Crystal & Space group & System & Method & Remark & Ionization potential [eV] & measured \\
\hline
(11-20)-oriented wurtzite zinc sulphide surface & - & 11.3 Å slab & PBE+D3(BJ) & - & 6.1 & ZnS (phase not stated): ionisation energy 7.5 eV (photothreshold) \\
alpha-germanium monosulfide & - & 2D slab, 2L & rev-vdW-DF2 & - & 5.1 & GeS (orthorhombic (GeS-type, Pnma)): ionisation energy 5.7 eV (photoemission) \\
(010)-oriented orthorhombic Ga$_3$As$_2$Sb surface & Imm2, #44 & 12.6 Å slab & DFT-LDA & - & 4.7 & - \\
ZnF$_2$ (zinc fluoride) & - & (001)-oriented slab, roughly 8 Å in thickness, outermost Zn sites occupied by Hg & HSE06@PBE & - & 8.7 & - \\
monoclinic W$_3$S$_4$Se$_2$ & Cm, #8 & 2D slab, 1-layer slab & PBE+D3(BJ) & doubtful & 5.7 & - \\
MgO (magnesium oxide) & - & (110)-oriented slab, roughly 8 Å in thickness, outermost Mg sites occupied by Cd & PBE+D3(BJ) & - & 5.3 & - \\
(010)-oriented orthorhombic ordered Mg$_{0.25}$Zn$_{0.75}$O surface & Amm2, #38 & 11.7 Å slab & PBE+D3(BJ) & doubtful: the cell's symmetry or starting geometry may have kept it from a lower structure & 5.6 & - \\
chalcopyrite LiInTe2 & I-42d & (110) surface, 4.6 Å film & DFT (PBEsol) & - & 5.5 & - \\
trigonal HfSSe & P-3m1, #164 & 2D slab, 4L & DFT-LDA & - & 5.8 & - \\
monoclinic Li$_2$TiO$_3$ (lithium metatitanate) & C2/c, #15 & (010) surface plane, 4.3 Å slab & DFT (PBEsol) & - & 6.1 & - \\
monoclinic BiSbSeTe$_2$ & Pm, #6 & 2D slab, 2L & r2SCAN meta-GGA & doubtful & 4.9 & - \\
ZnSnO3 & C2/m & (001) surface, 5.9 Å film & DFT (PBE) & - & 7.6 & - \\
rhombohedral BiSbI$_6$ & R3, #146 & 2D slab, 1-layer slab & PBE+D3(BJ) & - & 6.2 & - \\
orthorhombic OsSe$_2$ (osmium diselenide) & Pnnm, #58 & (010) surface plane, 6.0 Å slab & DFT (PBEsol) & - & 5.0 & - \\
ordered In$_{0.5}$Al$_{0.5}$P & - & (11-20)-oriented slab, ~8 Å thick ({110} of the parent cubic lattice) & DFT (PBE) & - & 5.5 & - \\
GeSiO4 & C2221 & (110) surface, 5.0 Å film & DFT (PBE) & - & 8.6 & - \\
(11-20)-oriented trigonal BeZn$_2$SSe$_2$ surface & P3m1, #156 & 9.5 Å slab & HSE06 hybrid DFT & - & 6.4 & - \\
(0001)-oriented rh-indium(III) oxide surface & - & 4.9 Å slab & PBE0@PBE & - & 7.2 & In2O3 (Ia-3): ionisation energy 8.15 eV \\
monoclinic FeTaO$_4$ (iron(III) tantalate) & P2$_1$/c, #14 & (001) surface plane, 10.2 Å slab & r2SCAN meta-GGA & not the ground state & 6.4 & - \\
orthorhombic Sb$_2$Se$_3$ (antimony triselenide) & Pnma, #62 & 2D slab, 1-layer slab & HSE06@PBE & - & 5.5 & Sb2Se3 (orthorhombic, Pbnm setting, Pnma): ionisation energy 5.13 eV ((100) face, XPS valence band edge and secondary electron cut-off) \\
(100)-oriented body-centered tetragonal zinc oxide surface & - & 11.0 Å slab & DFT-LDA & - & 5.9 & ZnO (P63mc): ionisation energy 7.4 eV \\
(110)-oriented chalcopyrite copper aluminum diselenide surface & - & 7.9 Å slab & DFT (PBE) & - & 5.1 & - \\
cubic ZnTe (zinc telluride) & F-43m, #216 & (110) surface plane, 17.5 Å slab & PBE+D3 & - & 5.1 & ionisation energy 5.76 eV ((110) face) \\
(100)-oriented tetragonal CsRbSe surface & P4/nmm, #129 & 8.6 Å slab & DFT (PBEsol) & - & 3.3 & - \\